| Compound | Symmetry | System | Method | Remark | Result | expt. |
|---|---|---|---|---|---|---|
| NbAgIn2 | P4/mmm | - | r²SCAN+SOC | - | near-Fermi-level density of states (DOS, window half-width ≈ 0.2 eV) 0.270 states/eV per atom; average Fermi velocity 5.900 10⁵ m/s | - |
| VTaCSe2 | P3m1, No. 156 | - | r²SCAN+D3(BJ) | - | unit-cell edge length a 3.224 angstrom; c-axis length 8.870 angstrom; crystallographic density D_x 8.355 g/cm^3; average nearest-neighbour interatomic distance 2.310 angstrom; minimum first-shell distance around Se 2.501 angstrom; distance from Se to its farthest first-shell neighbor 2.594 angstrom | - |
| Cs2K2Mg4Bi3Sb | I4mm, No. 107 | - | HSE06 | - | E_form -0.60 eV per atom | - |
| MgBeSn2P2As2 | P1, No. 1 | biaxial ε_∥ = +1%, (001) plane | PBEsol | - | energy relative to the unstrained structure 1.283 meV atom⁻¹; average in-plane stress (tensile positive) 0.874 GPa | - |
| BeZn4SSe4 | R3m, No. 160 | - | MACE-MPA-0 (machine-learned potential) | - | E_form -0.73 eV per atom | - |
| Sr2IrZn | Amm2, No. 38 | - | LDA | - | near-Fermi-level density of states (DOS, window half-width ≈ 0.2 eV) 0.481 states/eV per atom; average Fermi velocity 4.257 10⁵ m/s | - |
| Zn2Al | Cmmm, No. 65 | - | optB86b-vdW | - | near-Fermi-level density of states (DOS, window half-width ≈ 0.2 eV) 0.282 states/eV per atom | - |
| Zr2V3Ir | R-3m, No. 166 | - | PBEsol | - | room-temperature resistivity 24.0 μΩ cm | - |
| ZrV3C4 | Pmmm, No. 47 | - | r2SCAN | - | volume per atom 10.0 Å3/atom | - |
| ZrSnS2Te2 | P3m1, No. 156 | - | r²SCAN+D3(BJ) | - | E_form -0.87 eV per atom | - |
| CaTaNO2 | P4mm, No. 99 | - | LDA | doubtful: it includes the strain energy of another functional's geometry | E_form -2.70 eV per atom | - |
| Co4Rh | I4/m, No. 87 | biaxial ε_∥ = +1%, (001) plane | HSE06 | - | near-Fermi-level density of states (DOS, window half-width ≈ 0.2 eV) 0.470 states/eV per atom; spin polarization around the Fermi energy -51.15 %; maximum atom-resolved spin moment 2.109 μ_B; energy relative to the unstrained structure 0.958 meV atom⁻¹; average in-plane stress (tensile positive) 1.101 GPa | - |
| Zn2Si | Fm-3m, No. 225 | - | LDA | without LO-TO splitting | highest-frequency Γ mode without LO–TO splitting 257 cm-1 | - |
| Ga7P5As2 | R3m, No. 160 | - | r2SCAN | without LO-TO splitting | highest-frequency Γ mode without LO–TO splitting 387 cm-1 | - |
| TlAl3P4 | P3m1, No. 156 | - | LDA | - | incompressibility 80 GPa | - |
| SrMgAgSn2 | I-4m2, No. 119 | +3% [001] uniaxial strain | SevenNet-l3i5 (machine-learned potential) | without LO-TO splitting | highest-frequency Γ mode without LO–TO splitting 199 cm-1 | - |
| Bi2S2Se | R3m, No. 160 | - | PBEsol on HSE06 bands+SOC | - | direction-averaged μ_e at 300 K 340.7 cm²/(V s); basal-plane component of the electron mobility tensor at 300 K 407.0 cm²/(V s); electron mobility along the c axis at 300 K 208.2 cm²/(V s); direction-averaged hole drift mobility at 300 K 112.2 cm²/(V s); hole mobility perpendicular to the c axis at 300 K 128.8 cm²/(V s); μ_h,c (300 K) 78.93 cm²/(V s) | Bi2S2Se (Pnma): electron mobility = 21.1 cm²/(V s) (polycrystal, 99% dense, 6e+18 carriers per cm³, 295 K, Hall mobility, van der Pauw Hall effect) |
| HfTa2S5Se | P3m1, No. 156 | - | rVV10 | - | elastic modulus C33 50.28 GPa; elastic modulus C44 13.22 GPa; Poisson's ratio (Hill) 0.237 | - |
| Mg2CdHgTe4 | P3m1 | -1% biaxial strain in the (0001) plane | r2SCAN | - | volume per atom 34.2 Å3/atom | - |
| Cs2Ag2HfSeS3 | P1 | - | r2SCAN | - | volume per atom 30.2 Å3/atom | - |
| Rb2SeSO5 | P1, No. 1 | - | HSE06 | - | volume per atom 22.0 Å3/atom | - |
| Ca2PtO4 | Imma, No. 74 | - | r²SCAN+rVV10 | - | direction-averaged hole mass m_h (harmonic mean) 1.633 m₀ | - |
| BaFeTeO6 | P312, No. 149 | - | r²SCAN+rVV10 | - | E_form -1.83 eV per atom | - |
| BaSr2Mg | P4/mmm, No. 123 | - | PBEsol | - | elastic modulus C13 11.88 GPa; elastic modulus C33 18.34 GPa; elastic modulus C44 12.81 GPa; direction-averaged ω_p 2.739 eV; free-carrier plasma energy in the ab plane 2.846 eV; unscreened plasma frequency along c 2.511 eV | - |
| In2AlNSb2 | P3m1, No. 156 | at 4 GPa | r2SCAN | - | ρλ along the c-axis 83.78 10⁻¹⁶ Ω m² | - |
| RbK2TaSe4 | I-42m, No. 121 | - | PBEsol | doubtful: the cell is unstable against strain in DFT | elastic modulus C11 33.33 GPa; elastic modulus C12 8.61 GPa; elastic modulus C13 7.70 GPa; elastic modulus C33 21.24 GPa; elastic modulus C44 0.47 GPa | - |
| GaAl2P2As | P3m1, No. 156 | - | LDA | - | volume per atom 20.8 Å3/atom | - |
| Ge4S3SeTe4 | P3m1, No. 156 | - | HSEsol+SOC | - | theoretical E_gap 0.00 eV | - |
| Ta2NbSi | Ama2, No. 40 | biaxial ε_∥ = -1%, (010) plane | r2SCAN | - | volume per atom 16.4 Å3/atom | - |
| chalcopyrite CuAlS2 | I-42d | -1.5% biaxial strain in the (110) plane | PET-OMAD-S (machine-learned potential) | - | volume per atom 17.7 Å3/atom | unstrained CuAlS2 (I-42d): volume = 18.38 Å³/atom (diffraction) |
| Ga2Al3P3As2 | R3m, No. 160 | biaxial ε_∥ = +0.5%, (0001) plane | r2SCAN | - | lowest q = 0 optical phonon frequency ν_opt (minus sign if imaginary) 53.90 cm-1; ε_∞ (isotropic average) 8.655; static refractive index n(0) averaged over directions 2.942 | - |
| Sr2LaNi | P4mm, No. 99 | - | HSE06 | - | near-Fermi-level density of states (DOS, window half-width ≈ 0.2 eV) 0.839 states/eV per atom; average Fermi velocity 3.016 10⁵ m/s | - |